{"compound": "CdHg₃S₅Sn", "space_group": "R3m", "method": "r2SCAN meta-GGA", "conduction-band effective mass [mₑ]": 0.13}
{"compound": "ordered Zr₀.₅Ti₂.₅ZnIn₂", "space_group": "I4mm", "method": "r2SCAN meta-GGA", "volumetric mass density [g/cm^3]": 6.994, "average nearest-neighbor distance [Å]": 2.871, "lattice constant a [Å]": 4.205, "lattice parameter c [Å]": 24.72, "avg. distance from Zr to its 12 NNs [Å]": 2.970, "avg. distance from Ti to its 12 NNs [Å]": 2.953}
{"compound": "BaCdCu₂Zn", "space_group": "I4̄m2", "method": "HSE06 hybrid DFT", "wavenumber of the lowest-lying optical phonon at the Brillouin zone centre (negative if imaginary) [cm-1]": 76.07}
{"compound": "Hg₅Se₄Te₂Zn", "space_group": "P3m1", "method": "HSE06 hybrid DFT", "cell volume per atom [Å^3/atom]": 30}
{"compound": "InPt₂Sn", "space_group": "P4/mmm", "method": "HSE06 hybrid DFT", "formation energy per atom [eV atom⁻¹]": -0.4}
{"compound": "Cu2CdGeTe4", "space_group": "I-42m", "system": "at 0.5 GPa", "method": "r2SCAN meta-GGA", "cell volume per atom [Å^3/atom]": 28}
{"compound": "CaMg2P2O8", "space_group": "R-3", "method": "GGA-PBEsol", "modulus of rigidity (Hill average) [GPa]": 48.77, "Hill-averaged Young's modulus [GPa]": 122.7, "c11 [GPa]": 211.3, "c12 [GPa]": 86.69, "c13 [GPa]": 48.01}
{"compound": "AuHf₄Ir", "space_group": "P4/mmm", "system": "uniaxial strain ∥ [001]: +3%", "method": "GGA-PBEsol", "remark": "doubtful", "energy relative to the unstrained structure [meV atom⁻¹]": 5.365}
{"compound": "ordered CdSn₀.₅Si₀.₅As₂", "space_group": "I4̄2m", "system": "uniaxial strain ∥ [100]: +2.4%", "method": "MACE-MPA-0 (machine-learned potential)", "remark": "without LO-TO splitting", "highest-frequency Γ mode without LO–TO splitting [cm-1]": 324}
{"compound": "GaIrMgSr", "space_group": "R3m", "method": "HSE06 hybrid DFT", "remark": "doubtful", "mean magnitude of the group velocity on the Fermi surface [10⁵ m/s]": 5.044}
{"compound": "CaRuSi₂", "space_group": "P4/mmm", "method": "GGA-PBEsol", "incompressibility [GPa]": 117}
{"compound": "GaS", "space_group": "Pnnm", "system": "[100] axis strained by +2%, remaining dimensions unchanged", "expt.": "unstrained GaS (P63/mmc): static permittivity = 8.63 (average over crystal directions)", "method": "r2SCAN meta-GGA", "static dielectric constant κ": 10}